DFT results

MS2 predicts that Hf<sub>2</sub>P<sub>3</sub>I<sub>3</sub> (space group Pm) (remark: doubtful: it includes the strain energy of another functional's geometry) has an E<sub>f</sub> of -0.4 eV/atom. PET-OMat-S (machine-learned potential) gives Zn<sub>2</sub>SeTe (space group Pm) a mean atomic volume of 27 Å³/atom. MACE-MPA-0 (machine-learned potential) gives Mn3NiN (space group P-4m2) (remark: doubtful) a mean atomic volume of 11 Å³/atom. Measurements on Mn3NiN (Pm-3m) find a volume of 11.74 Å³/atom (diffraction). PBEsol gives LaMn<sub>2</sub>Ge<sub>2</sub>C (space group P4/mmm) a density of electronic states g(E) within roughly 0.2 eV on either side of the Fermi level of 0.698 states/eV per atom, a spin polarisation near the Fermi level of -11.50 % and a maximum local spin moment of 0.540 Bohr magnetons.